According to DFT (PBEsol), orthorhombic SrPdGa₃ (space group Cmcm) (+3% uniaxial strain parallel to [100]) has a volume of 20.1 Å³/atom. According to SevenNet-l3i5 (machine-learned potential), tetragonal LaTiO₂S (space group P4/mmm) (pressure: 8 GPa) has a volume of 14.1 Å³/atom. At the DFT (PBEsol) level, orthorhombic ordered In₀.₈Al₀.₂P (space group Imm2) shows a volume of 24.6 Å³/atom. At the DFT (PBEsol) level, monoclinic ordered Hf₀.₂₅Ti₀.₇₅O₂ (space group Cm) shows a volume of 12.5 Å³/atom. According to DFT (PBE), orthorhombic TaNb₂C₃ (space group Immm) ((001) biaxial strain, ε = +0.5%) has a volume of 11.3 Å³/atom. At the DFT (PBE) level, cubic Pb₂NbZrO₆ (space group Fm-3m) (+0.5% uniaxial strain parallel to [110]) shows a volume of 14.2 Å³/atom. At the GFN1-xTB (tight binding) level, monoclinic RuCoNi₂Si₈ (space group P2/m) (pressure: 5 GPa) shows a volume of 14.4 Å³/atom. According to DFT (PBE), rhombohedral ZrVC₂ (space group R-3m) has a volume of 10.9 Å³/atom. At the PET-OMat-S (machine-learned potential) level, cubic CoCaCr₄O₈ (space group F-43m) (remark: not the ground state) shows a volume of 11.6 Å³/atom. At the DFT (PBE) level, orthorhombic TiNbTa₂Si₈ (space group C222) ((010) biaxial strain, ε = -3.6%) shows a volume of 13.9 Å³/atom. According to r2SCAN+D3(BJ), orthorhombic NbReS₂Te₂ (space group Pmn2₁) ((001) biaxial strain, ε = +2.4%) has a volume of 22.7 Å³/atom. At the r2SCAN meta-GGA level, monoclinic In₃P₂As (space group Cm) shows a volume of 26.6 Å³/atom. At the DFT-LDA level, tetragonal TaNiAl₂ (space group I-4m2) shows a volume of 14.0 Å³/atom. According to PET-OMat-S (machine-learned potential), orthorhombic MgCdSeTe (space group Pmm2) has a volume of 31.7 Å³/atom. At the WC level, trigonal Ni₂CoInSb (space group P3m1) shows a volume of 15.3 Å³/atom. According to DFT (PBEsol), SiIn (space group Fm-3m) has a volume of 21.3 Å³/atom. According to DFT (PBE), orthorhombic ordered Cd₀.₅Zn₀.₅Te (space group Pmn2₁) has a volume of 32.7 Å³/atom. According to DFT (PBEsol), NaZn2Ge2 (space group I4/mmm) has a volume of 18.7 Å³/atom. According to SevenNet-l3i5 (machine-learned potential), tetragonal CrFeB₂ (space group I4₁md) has a volume of 8.3 Å³/atom. When unstrained CsCl (Pm-3m) is measured, the volume is 34.84 Å³/atom (diffraction). According to DFT (PBE), B2 caesium chloride ((001) biaxial strain, ε = +0.75%) has a volume of 37.5 Å³/atom. According to DFT (PBEsol), triclinic Hf₂ZrSnO₈ (space group P1) (+0.8% uniaxial strain parallel to [001]) has a volume of 11.6 Å³/atom. According to MACE-MPA-0 (machine-learned potential), orthorhombic PbSnS₂ (space group Pmm2) has a volume of 26.6 Å³/atom. According to PET-OMAD-S+D3(BJ) (machine-learned potential), tetragonal ScTaO₄ (scandium orthotantalate) (space group P-4m2) (pressure: 7.5 GPa) has a volume of 9.8 Å³/atom. In experiments on unstrained AgCuS (Pmc21), the volume is 17.63 Å³/atom (120 K, diffraction). According to DFT (PBE), orthorhombic AgCuS (copper silver sulfide) (space group Pnma) (+1.5% uniaxial strain parallel to [010]) has a volume of 18.7 Å³/atom.